Calculated properties

- Zn3SeTe2 [Imm2]: Stillinger-Weber (force field) (remark: without LO-TO splitting) top zone-centre optical mode 311 cm^-1
- LiPtAgGa [F-43m]: MACE-MPA-0 (machine-learned potential) (remark: without LO-TO splitting) top zone-centre optical mode 317 cm^-1
- zincblende Si0.5Ge0.5, under +3.38% shear between [110] and [001]: Tersoff (force field) (remark: without LO-TO splitting) top zone-centre optical mode 454 cm^-1; vs experiment: Si0.5Ge0.5 (diamond-type random alloy, Fd-3m): highest zone-centre phonon 490 cm⁻¹ (film, 300 K, Raman scattering)
- cubic Ba1 O6 Sn1 Sr1 Ti1 [No. 216]: MACE-MPA-0 (machine-learned potential) (remark: without LO-TO splitting) top zone-centre optical mode 742 cm^-1
- hcp Pd [P63/mmc], +2.25% shear strain between [1-100] and [0001]: r2SCAN (remark: without LO-TO splitting) top zone-centre optical mode 213 cm^-1
- cubic C1 Hf1 [No. 225], fixed TaC cell: PBE (remark: without LO-TO splitting) top zone-centre optical mode 529 cm^-1
- tetragonal Pt1 Si5 W2 [No. 123]: PET-OMat-S (machine-learned potential) (remark: without LO-TO splitting) top zone-centre optical mode 301 cm^-1
- CuGe3Se3Te [P4/mmm]: MACE-MPA-0 (machine-learned potential) (remark: without LO-TO splitting) top zone-centre optical mode 123 cm^-1
- trigonal O2 S1 Sr3 [No. 164]: PBEsol (remark: without LO-TO splitting) top zone-centre optical mode 392 cm^-1
- zinc-blende HgSe [F-43m], +1.2% biaxial strain in the (111) plane: r2SCAN (remark: without LO-TO splitting) top zone-centre optical mode 113 cm^-1; vs experiment: unstrained HgSe (F-43m): highest zone-centre phonon 133 cm⁻¹ (90 K, Raman scattering)
- hexagonal Cu3 Sn1 [No. 194], uniaxial strain ε = +3% along [1-100]: MACE-MPA-0 (machine-learned potential) (remark: without LO-TO splitting) top zone-centre optical mode 196 cm^-1
- LiTaO3 [Cmcm], -1% biaxial strain in the (100) plane: PET-OMAD-S (machine-learned potential) (remark: without LO-TO splitting) top zone-centre optical mode 890 cm^-1
- GaAlAsSb [R3m], +2% biaxial strain in the (0001) plane: PBE (remark: doubtful: the k-mesh, or the interpolation on it, may be too coarse; without LO-TO splitting) top zone-centre optical mode 333 cm^-1
- tetragonal Ca1 Te3 [No. 123]: SevenNet-0 (machine-learned potential) (remark: without LO-TO splitting) top zone-centre optical mode 150 cm^-1
- α-quartz SiO2 [No. 154], (0001) biaxial strain, ε = -1%: PBEsol (remark: without LO-TO splitting) top zone-centre optical mode 1138 cm^-1; vs experiment: unstrained SiO2 (P3221): highest zone-centre phonon 1157 cm⁻¹ (1.5 K, infrared reflectivity fit)
- GaAl2P2As [Imm2], +1.5% shear strain between [001] and [100]: PBEsol (remark: without LO-TO splitting) top zone-centre optical mode 434 cm^-1
- trigonal C1 Ge5 Pb2 Si4 [No. 156]: PET-OMat-S (machine-learned potential) (remark: without LO-TO splitting) top zone-centre optical mode 696 cm^-1
- Cu2CdSnO4 [P-3m1]: MACE-MPA-0 (machine-learned potential) (remark: without LO-TO splitting) top zone-centre optical mode 642 cm^-1
- rhombohedral Cl2 Zn1 [No. 166]: PBE+D3(BJ) (remark: without LO-TO splitting) top zone-centre optical mode 253 cm^-1
- monoclinic As1 Ga4 P1 Sb2 [No. 6]: PBE (remark: without LO-TO splitting) top zone-centre optical mode 316 cm^-1
- rhombohedral ordered Sc0.5Ga0.5N [No. 166]: PBE (remark: without LO-TO splitting) top zone-centre optical mode 645 cm^-1
- rhombohedral Al1 Co4 In1 Ru2 [No. 166]: MACE-MPA-0 (machine-learned potential) (remark: without LO-TO splitting) top zone-centre optical mode 325 cm^-1
- cubic B1 N1 [No. 216], uniaxial strain ε = +1.2% along [110]: r2SCAN (remark: without LO-TO splitting) top zone-centre optical mode 1047 cm^-1; vs experiment: unstrained B1 N1 (zinc blende (cubic), F-43m): highest zone-centre phonon 1056 cm⁻¹ (Raman scattering)
- orthorhombic ordered In0.75Ga0.25P [No. 38], under +1.12% shear between [100] and [010]: PBEsol (remark: without LO-TO splitting) top zone-centre optical mode 339 cm^-1